C2HgN2Se2 [#14] by HSE06+D3 -> calculated E_g 3.3 eV
reidite (zirconium silicate), pressurized to 8 GPa by DD-r2SCANH -> calculated E_g 7.0 eV; vs observed: ZrSiO4 (amorphous) at ambient pressure: band gap 6.0 eV
Ni3Se4 [Fd-3m], +1.5% biaxial strain in the (001) plane by r2SCAN -> calculated E_g 0.0 eV; vs observed: unstrained Ni3Se4 (C2/m): band gap 0 eV (metallic, no gap)
Al3MgSr2 [#8] by r2SCAN+SOC -> calculated E_g 0.0 eV
hexagonal rubidium hexafluoromanganate(IV), ferromagnetic (0001) sheets with alternating magnetization by evGW0@r2SCAN -> calculated E_g (direct) 8.083 eV
Sc3CP [Cmcm] by r2SCAN+SOC -> ΔH_f -1.1 eV atom⁻¹
wolframite-type InVO4 [P2/c], +2.4% biaxial strain in the (001) plane by HSE06 -> calculated E_g 3.0 eV
Ba3O5Pb [#215] by LDA (remark: doubtful) -> harmonic average of the effective mass of holes over crystal directions 0.889 m_0
Al5PtTi4 [#83], uniaxial strain ε = -1.2% along [001] by HSE06 -> density of electronic states g(E) within roughly 0.2 eV on either side of the Fermi level 0.348 states/eV per atom
Al4CoNi2 [#123] by r2SCAN -> bulk elastic modulus 147 GPa
Fe3Ge [#221] by MACE-MPA-0 (machine-learned potential) -> cell volume per atom 12 Å3/atom; vs observed: Fe3Ge (P63/mmc): volume 12.21 Å³/atom (diffraction)
Al5Pd2Pt [#139], at the lattice parameters of Al5PtNi2 by PBEsol -> elastic constant C33 285.7 GPa, elastic constant C44 103.8 GPa, Poisson's ratio (Hill) 0.327, longitudinal acoustic velocity (polycrystalline average) 6.363 km s⁻¹, transverse acoustic velocity v_T in polycrystalline form 3.223 km s⁻¹, Debye temperature (elastic) 454.6 K
BaCaFeO6Sr [#119] by HSE06 -> largest atomic spin magnetic moment 2.629 μB
Ti5Mg2 [C2/m], +0.75% uniaxial strain along [010] by r2SCAN -> a 9.553 angstrom, cell length b 4.123 angstrom, c-axis lattice parameter 6.524 angstrom, volumetric mass density 3.762 g cm⁻³, ⟨d_NN⟩ 2.880 angstrom, minimum first-shell distance around Mg 2.884 angstrom
H2LuO2S2Y [#6], under biaxial strain of +2.4% in the (001) plane by LDA -> calculated E_g 2.6 eV
NbWGaC [Pm] by PBEsol -> cell volume per atom 14 Å3/atom